First-principles data

formula  symmetry  system  functional  remark  result  observed
As1 Bi2 Cl1 Sc2  P3m1  -  LDA+SOC  -  density of states within about 0.4 eV of the Fermi level 0.737 states/eV per atom  -
Ca1 O6 Sn2 Sr1  P4/mmm  at the lattice parameters of SrPbSn2O6  DFT-r2SCAN  -  mean distance to the nearest neighbour 2.200 Å; mean distance from the Ca site to its 12 nearest neighbours 2.865 Å  -
In1 N4 Sc1 Y2  R-3m  (10-10) biaxial strain, ε_∥ = +3%, ε_⊥ = 0  PET-MAD-S 1.6+D3(BJ) (machine-learned potential)  -  energy relative to the unstrained cell 29.55 meV/atom; mean in-plane stress, positive in tension 11.18 GPa  -
Mo1 Se4 Sn1  P-6m2  -  PET-OMAD-S (machine-learned potential)  doubtful: it includes the strain energy of another functional's geometry  formation energy -0.32 eV/atom  -
Ba2 Bi1 Nb1 O6  Amm2  -  revTPSS  doubtful: it includes the strain energy of another functional's geometry  formation energy -2.42 eV/atom  -
In2GaAlN4  P3m1  -1% biaxial strain in the (0001) plane  DFT-PBEsol  -  volume 13.0 Å³/atom  -
L10 AlMn  -  -  DFT-PBE  without LO-TO splitting  highest zone-center phonon frequency 328 cm-1  -
olivine lithium iron(II) phosphate  -  -2% isotropic strain within the (001) plane  DFT-PBEsol  not the ground state  largest spin moment on one atom 3.575 μB; energy relative to the unstrained cell 5.844 meV/atom; mean in-plane stress, positive in tension -4.287 GPa  unstrained LiFePO4 (olivine, Pnma): ordered moment 3.8 μB (for Fe, neutron diffraction)
C2 Hf1 Si1  P63mc  -  DFT-PBEsol  -  calculated smallest direct gap 0.997 eV  -
tetragonal lead(II) titanate  P4mm  +3% isotropic strain within the (110) plane  DFT-PBEsol  -  energy relative to the unstrained cell 12.11 meV/atom; mean in-plane stress, positive in tension 5.206 GPa  -
rock-salt SnSb  Fm-3m  +2.4% biaxial strain in the (001) plane  r2SCAN+rVV10  without LO-TO splitting  highest zone-center phonon frequency 105 cm-1  -
Mg3 Pb1 S2 Se2  Cmmm  -  PET-OMat-S (machine-learned potential)  without LO-TO splitting  highest zone-center phonon frequency 278 cm-1  -
Ga1 Li2 Pd1  F-43m  -  PET-MAD-S 1.6 (machine-learned potential)  without LO-TO splitting  highest zone-center phonon frequency 421 cm-1  -
Cr1 Mo1 O8 Pb2  I-4m2  -  DFT-r2SCAN  doubtful  mean electron effective mass 1.38 m_e  -
antifluorite dimagnesium plumbide  -  at a pressure of 8 GPa  DFT-PBEsol  -  volume 22.8 Å³/atom  Mg2Pb (Fm-3m) at ambient pressure: volume 26.62 Å³/atom (diffraction)
Ge1 Si7  Pm  at the lattice parameters of SnSi7  DFT-PBEsol  -  bulk modulus 70 GPa  -